DFT results

compound & symmetry & case & theory & remark & result & measured \\
\hline
chalcopyrite lithium indium telluride & I-42d & - & PBE & - & computed energy gap 1.38 eV & band gap 1.5 eV (tetragonal, direct) \\
Tl3AsS4 fangite & - & geometry optimized at the r²SCAN+rVV10 level & r²SCANh & - & computed smallest direct band-gap energy Eg,dir 2.28 eV & band gap 1.8 eV \\
Li3Al2 & R-3m & - & PBE0 & - & formation energy from the elements -0.22 eV per atom & - \\
tetragonal palladium(II) selenide & P42/mbc & - & rev-vdW-DF2 & - & unit cell dimension a 11.709 Å; c 7.062 Å & a = 11.565, c = 6.998 Å (153 K, diffraction) \\
orthorhombic K2PdSe10 & Pbam & - & BLYP & it relaxed far from the starting structure & volume per atom 40.8 Å^3/atom & - \\
trigonal Mn2ZnAs2 & P-3m1 & - & vdW-DF2 & it relaxed far from the starting structure & spin moment per Mn atom 3.15 Bohr magnetons & - \\
1T-chromium ditelluride & P-3m1 & - & vdW-DF3-opt2 & - & volume per atom 25.1 Å^3/atom & - \\
3R-zirconium dichloride & R3m & - & HSE06 & - & computed energy gap 1.46 eV & - \\
beta-cadmium tellurite & - & - & PBE0 & - & volume per atom 15.3 Å^3/atom & volume 14.95 Å³/atom (293 K, diffraction) \\
monoclinic manganese tetraboride & P21/c & - & B3LYP & - & formation energy from the elements -0.03 eV per atom & - \\
orthorhombic CsDyZnTe3 & Cmcm & - & r²SCAN0 & - & formation energy from the elements -1.44 eV per atom & - \\
half-Heusler ErPdBi & - & - & r²SCAN & - & volume per atom 24.3 Å^3/atom & - \\
Ru2Si3 & Pbcn & - & r²SCANh & - & unit cell dimension a 11.042 Å; cell parameter along the b axis 8.913 Å; c 5.517 Å & a = 10.991, b = 8.905, c = 5.495 Å (diffraction, on the paper's own axes) \\
SrSeO4 & P21/c & - & PBE+D3 & - & unit cell dimension a 6.900 Å; cell parameter along the b axis 7.386 Å; c 8.692 Å; unit-cell angle β 126.98 degrees & b = 7.34 Å (single crystal, single-crystal X-ray diffraction, on the paper's own axes) \\
AlOCl & Pmmn & - & vdW-DF-cx & - & unit cell dimension a 3.151 Å; cell parameter along the b axis 3.641 Å; c 7.932 Å & a = 3.61, b = 3.62, c = 7.67 Å (diffraction, on the paper's own axes) \\
face-centered cubic nickel & - & - & optB88-vdW & - & polycrystalline shear modulus G 92.0 GPa; E (polycrystalline average) 240 GPa; isotropic transverse contraction ratio 0.302; C11 281 GPa; C12 163 GPa; C13 163 GPa & shear modulus 76 GPa (electroformed), Young's modulus 207 GPa (bulk), Poisson's ratio 0.3 (annealed), C11 251 GPa (fcc, single crystal), C12 152 GPa (fcc, single crystal) \\